compound; space group; system; method; remark; formation enthalpy [eV atom⁻¹]; experiment
In5As4Sb; R3m, No. 160; -; GGA-PBEsol; -; -0.16; -
InAl5N6; Cm; -; PET-MAD-S 1.6 (machine-learned potential); -; -1.35; -
HgMg3Cd4S4Se4; P3m1, No. 156; -; GGA-PBE; doubtful: it includes the strain energy of another functional's geometry; -0.80; -
V4TiSi3; I4/mcm, No. 140; -; LDA; doubtful: it includes the strain energy of another functional's geometry; -0.57; -
Sn2GeC2Si7; Cm; -; LDA; doubtful: it includes the strain energy of another functional's geometry; 0.44; -
GaCu3; P63/mmc, No. 194; -; revPBE+D3(BJ); doubtful: it includes the strain energy of another functional's geometry; -0.11; -
Al4CuRh; I422, No. 97; -; GGA-PBEsol; -; -0.44; -
ReSTe; F-43m, No. 216; -; GGA-PBEsol; -; -0.42; -
Ni5Fe3; Amm2, No. 38; -; PET-OMat-S (machine-learned potential); -; -0.02; -
Ti2N2S; Cmc21, No. 36; -; SevenNet-0 (machine-learned potential); -; -1.29; -
ScYN2; P4/mmm, No. 123; -; GGA-PBE; doubtful: it includes the strain energy of another functional's geometry; -1.73; -
Al2CuNi; P4/mmm, No. 123; -; GGA-PBEsol; -; -0.46; -
Pd2TeSe3; P21, No. 4; -; MACE-MPA-0 (machine-learned potential); -; -0.29; -
MoZrSi; Fmmm, No. 69; -; PET-OMat-S (machine-learned potential); -; -0.49; -
W2NbTaSi8; Cmm2, No. 35; -; GGA-PBE; doubtful: it includes the strain energy of another functional's geometry; -0.39; -
WC-type molybdenum monophosphide; -; -; r²SCAN; doubtful: it includes the strain energy of another functional's geometry; -0.71; -
Ta3S5Te; Cm; sheet, 1 layer; optB88-vdW; doubtful: it includes the strain energy of another functional's geometry; -1.06; -
HfZrO4 (hafnium zirconate); Pc, No. 7; -; SevenNet-l3i5 (machine-learned potential); -; -3.42; -
Ca2Sn; Pnma; -; GGA-PBE; -; -0.65; -
InS; P63/mmc; sheet, 1 layer; PET-OMAD-S (machine-learned potential); doubtful: it includes the strain energy of another functional's geometry; -0.52; -
TiZrSe4; P2/m, No. 10; two-dimensional structure, 1 ML; LDA; -; -1.21; -
BaN2 (barium diazenide); C2/c, No. 15; -; MACE-MPA-0 (machine-learned potential); -; -0.60; formation enthalpy = -172 kJ/mol
Ag4NaKS3; Cm, No. 8; -; GGA-PBEsol; -; -0.45; -
CuPt-ordered In2PAs; -; -; GGA-PBE; doubtful: it includes the strain energy of another functional's geometry; -0.22; -
GaInTe2; R-3m, No. 166; -; PW91; -; -0.28; -
Ti3ScN4; R-3m, No. 166; -; GGA-PBE; -; -1.76; -
Al2SiO5; Pnnm; -; r²SCAN; -; -3.26; formation enthalpy = -2590 kJ/mol (298.15 K, solution calorimetry and heat capacities)
NaLiNb2Br12; Pc; sheet, 1 layer; PBE+D3(BJ); -; -1.21; -
ReW2NbS8; Pmm2, No. 25; -; PET-MAD-S 1.6 (machine-learned potential); doubtful: it includes the strain energy of another functional's geometry; -0.88; -
Sn2Au2CuAg; Cmcm, No. 63; -; LAK; doubtful: it includes the strain energy of another functional's geometry; 0.04; -
HfZr2TiS6O2; C2; -; MACE-MPA-0+D3(BJ) (machine-learned potential); -; -1.75; -
GaCuSTe; Pm, No. 6; -; PET-OMat-S (machine-learned potential); doubtful: it includes the strain energy of another functional's geometry; -0.16; -